crystal	space group	case	theory	remark	result	measured
Ti2N2Se	P63/mmc, no. 194	lattice fixed to that of Hf2N2Se	PBEsol	-	second-order elastic constant C33 93.23 GPa; second-order elastic constant C44 27.98 GPa; Hill-averaged Poisson ratio 0.279; longitudinal wave velocity of the polycrystalline aggregate 4.850 km/s; polycrystalline shear wave velocity 2.687 km/s; Debye temperature from elastic wave velocities 365.0 K	-
Ta2W5	R-3m, no. 166	-	PBEsol	-	second-order elastic constant C33 439.0 GPa; second-order elastic constant C44 136.6 GPa; Hill-averaged Poisson ratio 0.306; longitudinal wave velocity of the polycrystalline aggregate 4.948 km/s; polycrystalline shear wave velocity 2.615 km/s; Debye temperature from elastic wave velocities 344.3 K	-
ScPd2Al3	P6/mmm, no. 191	-	PBEsol	-	second-order elastic constant C33 286.5 GPa; second-order elastic constant C44 71.75 GPa; Hill-averaged Poisson ratio 0.264; longitudinal wave velocity of the polycrystalline aggregate 6.238 km/s; polycrystalline shear wave velocity 3.534 km/s; Debye temperature from elastic wave velocities 460.5 K	-
LuNiC2	P4/nmm, no. 129	lattice fixed to that of ScNiC2	PBEsol	-	second-order elastic constant C33 510.8 GPa; second-order elastic constant C44 99.03 GPa; Hill-averaged Poisson ratio 0.284; longitudinal wave velocity of the polycrystalline aggregate 6.335 km/s; polycrystalline shear wave velocity 3.481 km/s; Debye temperature from elastic wave velocities 536.9 K	unstrained LuNiC2 (monoclinic CDW superstructure, Cm): Debye temperature 500 K (single crystal, calorimetric, low temperature specific heat)
Ba2Pd6GeAs	R-3m, no. 166	-	PBEsol	-	second-order elastic constant C33 129.7 GPa; second-order elastic constant C44 20.87 GPa; Hill-averaged Poisson ratio 0.377; longitudinal wave velocity of the polycrystalline aggregate 3.987 km/s; polycrystalline shear wave velocity 1.771 km/s; Debye temperature from elastic wave velocities 215.1 K	-
BaRa2Ga3Si3H3	R3	on the lattice of BaRa2Al3Si3H3	PBEsol	-	second-order elastic constant C33 63.97 GPa; second-order elastic constant C44 41.49 GPa; Hill-averaged Poisson ratio 0.182; longitudinal wave velocity of the polycrystalline aggregate 4.083 km/s; polycrystalline shear wave velocity 2.546 km/s; Debye temperature from elastic wave velocities 301.6 K	-
MgZrCu	P4/nmm, no. 129	-	HSE06	-	second-order elastic constant C33 101.9 GPa; second-order elastic constant C44 60.15 GPa; Hill-averaged Poisson ratio 0.216; longitudinal wave velocity of the polycrystalline aggregate 5.038 km/s; polycrystalline shear wave velocity 3.033 km/s; Debye temperature from elastic wave velocities 374.5 K	-
Sc6Cu2ZnAg3	I4mm, no. 107	-	PBEsol	-	second-order elastic constant C33 121.6 GPa; second-order elastic constant C44 54.52 GPa; Hill-averaged Poisson ratio 0.319; longitudinal wave velocity of the polycrystalline aggregate 4.892 km/s; polycrystalline shear wave velocity 2.520 km/s; Debye temperature from elastic wave velocities 319.4 K	-
YTiVIr2	I-4m2	-	HSE06	-	second-order elastic constant C33 257.1 GPa; second-order elastic constant C44 49.26 GPa; Hill-averaged Poisson ratio 0.356; longitudinal wave velocity of the polycrystalline aggregate 4.902 km/s; polycrystalline shear wave velocity 2.318 km/s; Debye temperature from elastic wave velocities 294.5 K	-
BaMg4GeSi2	P4/mmm	-	r2SCAN	-	second-order elastic constant C33 108.4 GPa; second-order elastic constant C44 50.78 GPa; Hill-averaged Poisson ratio 0.165; longitudinal wave velocity of the polycrystalline aggregate 5.991 km/s; polycrystalline shear wave velocity 3.793 km/s; Debye temperature from elastic wave velocities 437.7 K	-
Au5PbGe	P4/mmm, no. 123	-	LDA	-	second-order elastic constant C33 165.6 GPa; second-order elastic constant C44 14.63 GPa; Hill-averaged Poisson ratio 0.446; longitudinal wave velocity of the polycrystalline aggregate 3.079 km/s; polycrystalline shear wave velocity 0.959 km/s; Debye temperature from elastic wave velocities 121.7 K	-
LaAgF4	P4/mmm, no. 123	-	PBEsol+U+D3(BJ)	-	second-order elastic constant C33 104.9 GPa; second-order elastic constant C44 17.66 GPa; Hill-averaged Poisson ratio 0.357; longitudinal wave velocity of the polycrystalline aggregate 4.508 km/s; polycrystalline shear wave velocity 2.126 km/s; Debye temperature from elastic wave velocities 286.7 K	-
ScNi2TaO6	R3	-	r2SCAN	-	second-order elastic constant C33 284.5 GPa; second-order elastic constant C44 88.90 GPa; largest on-site spin moment 1.630 μ_B; Hill-averaged Poisson ratio 0.314; longitudinal wave velocity of the polycrystalline aggregate 6.681 km/s; polycrystalline shear wave velocity 3.477 km/s	-
RbPbBi	P63mc, no. 186	lattice fixed to that of RbSnBi	PBEsol	-	second-order elastic constant C33 29.46 GPa; second-order elastic constant C44 12.62 GPa; Hill-averaged Poisson ratio 0.289; longitudinal wave velocity of the polycrystalline aggregate 2.303 km/s; polycrystalline shear wave velocity 1.254 km/s; Debye temperature from elastic wave velocities 121.9 K	-
Sr4PdCuZn2	P-6m2	on the lattice of Ba4PdCuZn2	r²SCAN+D3(BJ)	-	second-order elastic constant C33 10.50 GPa; second-order elastic constant C44 2.28 GPa; Hill-averaged Poisson ratio 0.266; longitudinal wave velocity of the polycrystalline aggregate 2.168 km/s; polycrystalline shear wave velocity 1.224 km/s; Debye temperature from elastic wave velocities 121.7 K	-
Zr6VSb2	P-62m, no. 189	-	r2SCAN	-	second-order elastic constant C33 143.0 GPa; second-order elastic constant C44 74.01 GPa; Hill-averaged Poisson ratio 0.342; longitudinal wave velocity of the polycrystalline aggregate 4.806 km/s; polycrystalline shear wave velocity 2.357 km/s; Debye temperature from elastic wave velocities 281.9 K	-
Pd5Ag2Se	I4mm, no. 107	lattice fixed to that of Pd5Ag2Te	r2SCAN	-	second-order elastic constant C33 156.1 GPa; second-order elastic constant C44 25.99 GPa; Hill-averaged Poisson ratio 0.409	-
Ta2W3	I4/mmm	-	PBEsol	-	second-order elastic constant C33 445.1 GPa; second-order elastic constant C44 104.4 GPa; Hill-averaged Poisson ratio 0.319; longitudinal wave velocity of the polycrystalline aggregate 4.802 km/s; polycrystalline shear wave velocity 2.475 km/s; Debye temperature from elastic wave velocities 325.2 K	Ta0.40W0.60 (alloy, A2 (bcc), Im-3m): Debye temperature 317 K (calorimetric, low-temperature limit)
Cd3S2Se	R3m	-	N12	-	second-order elastic constant C33 91.15 GPa; second-order elastic constant C44 13.57 GPa; Hill-averaged Poisson ratio 0.359; longitudinal wave velocity of the polycrystalline aggregate 3.907 km/s; polycrystalline shear wave velocity 1.833 km/s; Debye temperature from elastic wave velocities 207.3 K	-
Ti4CrMoPt2	P4/mmm	-	r2SCAN	doubtful: the cells may be in different spin or electronic states, so their differences needn't come from the stated change	second-order elastic constant C33 331.6 GPa; second-order elastic constant C44 41.82 GPa	-
ZrNbInC	P-3m1, no. 164	-	r2SCAN	-	second-order elastic constant C33 257.1 GPa; second-order elastic constant C44 95.82 GPa; Hill-averaged Poisson ratio 0.225; longitudinal wave velocity of the polycrystalline aggregate 6.035 km/s; polycrystalline shear wave velocity 3.593 km/s; Debye temperature from elastic wave velocities 460.1 K	-
Cs2N3Cl	P4/mbm	-	r2SCAN	-	second-order elastic constant C33 34.16 GPa; second-order elastic constant C44 7.36 GPa; Hill-averaged Poisson ratio 0.286; longitudinal wave velocity of the polycrystalline aggregate 2.866 km/s; polycrystalline shear wave velocity 1.569 km/s; Debye temperature from elastic wave velocities 175.2 K	-
Lu3RuGa2Zn3	P-62m, no. 189	-	HSE06	doubtful	second-order elastic constant C33 100.1 GPa; Hill-averaged Poisson ratio 0.312; polycrystalline shear wave velocity 1.952 km/s; Debye temperature from elastic wave velocities 242.9 K	-
YLuIn2Al4	P4/mmm, no. 123	-	r2SCAN	-	second-order elastic constant C33 150.8 GPa; second-order elastic constant C44 58.62 GPa; Hill-averaged Poisson ratio 0.189; longitudinal wave velocity of the polycrystalline aggregate 4.982 km/s; polycrystalline shear wave velocity 3.085 km/s; Debye temperature from elastic wave velocities 370.9 K	-